ZnCd2MgSSe3 [Pm, #6] by PET-OMAD-S (machine-learned potential) → atomic volume 25.2 A^3/atom
Ti2CuAg3 [P-6m2] by vdW-DF-cx → atomic volume 15.7 A^3/atom
HP1-SiS2, at 4 GPa by r²SCAN+D3(BJ) → atomic volume 19.8 A^3/atom [measured: SiS2 (I-42d) at ambient pressure: volume 21.34 Å³/atom (diffraction)]
In2MgSiO6 [R-3, #148] by PBE0 → atomic volume 10.2 A^3/atom
Al3InP4 [P3m1, #156] by LDA → atomic volume 21.2 A^3/atom
B2NP [I-42d], -3.6% biaxial strain in the (001) plane by SOGGA11 → atomic volume 8.0 A^3/atom
In2ZnSe4 [P-42m, #111], -1% biaxial strain in the (001) plane by optB88-vdW+U → atomic volume 27.4 A^3/atom [measured: unstrained In2ZnSe4 (I-4): volume 26.60 Å³/atom (diffraction)]
PbZnAs2 [R3m, #160] by r2SCAN → atomic volume 26.6 A^3/atom
GaCaH5 [P21, #4] by HSE06 → atomic volume 10.7 A^3/atom
TaGa [Cmcm] by HSE06 → atomic volume 16.2 A^3/atom
CaO2 [C2/c, #15] by BLYP+D3(BJ) → atomic volume 12.9 A^3/atom
Al4InN2P3 [R3m, #160] by PBEsol → atomic volume 17.2 A^3/atom
Na2KPOS3 [Cm, #8], +4.5% biaxial strain in the (001) plane by r2SCAN → atomic volume 22.1 A^3/atom
GaO [I4/mmm, #139] by LDA → atomic volume 13.3 A^3/atom
CuRu2Y3 [P4/mmm, #123] by r2SCAN → atomic volume 20.0 A^3/atom
Mo8W [I4/mmm, #139] by r2SCAN → atomic volume 15.7 A^3/atom
AuPt6As [Fm-3m, #225] by HISS → atomic volume 15.4 A^3/atom
SnHgCu2S2Te2 [C2, #5] by PET-OMAD-S (machine-learned potential) → atomic volume 24.8 A^3/atom
NaC2O2 [C2/m, #12] by PBEsol → atomic volume 12.9 A^3/atom
MgYPt2 [P4/mmm] by PBEsol → atomic volume 18.1 A^3/atom
AlB2PAs2 [Imm2, #44], +2.4% uniaxial strain along [010] by PET-OMat-S (machine-learned potential) → atomic volume 16.3 A^3/atom
Ruddlesden–Popper Ti3Sr4O10, +1.6% biaxial strain in the (110) plane by rigid-ion Morse (force field) → atomic volume 13.1 A^3/atom
Hf4S7Te [Pm, #6] by r²SCAN+D3(BJ) → atomic volume 23.7 A^3/atom
CoAsO4 [C2/m], at 4 GPa by rVV10 → atomic volume 10.0 A^3/atom